First-principles data

1. KRbSe2O8F2 [P1], -2% biaxial strain in the (010) plane: PBEsol volume 16.6 Å³ per atom
2. Sc2YAlN4 [Cm]: r²SCAN volume 11.9 Å³ per atom
3. AlSbSe [P21/m]: rev-vdW-DF2 volume 29.2 Å³ per atom
4. V4AlSn [I422]: HSE06 volume 15.6 Å³ per atom
5. SnCu2Zn3O6 [P31m]: MACE-MPA-0 (machine-learned potential) volume 13.1 Å³ per atom
6. KClF6 [R-3m], +1.6% biaxial strain in the (11-20) plane: PBEsol volume 15.7 Å³ per atom
7. CO2 [P42/mnm], at 1 GPa: HSE06+D3 volume 13.7 Å³ per atom; vs measured: CO2 (Pa-3) at ambient pressure: volume = 14.82 Å³/atom (150 K, diffraction)
8. Ag3InSb2 [Cmcm]: PBEsol volume 22.7 Å³ per atom
9. MgGeS2 [P4/mmm]: GAM volume 19.8 Å³ per atom
10. RhNiCuPt2 [P3m1], at 3 GPa: PBEsol volume 14.0 Å³ per atom
11. Mg2NiAg [Fm-3m]: HSE06 volume 16.1 Å³ per atom
12. Fe2Co2Cu5Au3 [Cm], -0.5% biaxial strain in the (001) plane: MACE-MPA-0 (machine-learned potential) volume 13.5 Å³ per atom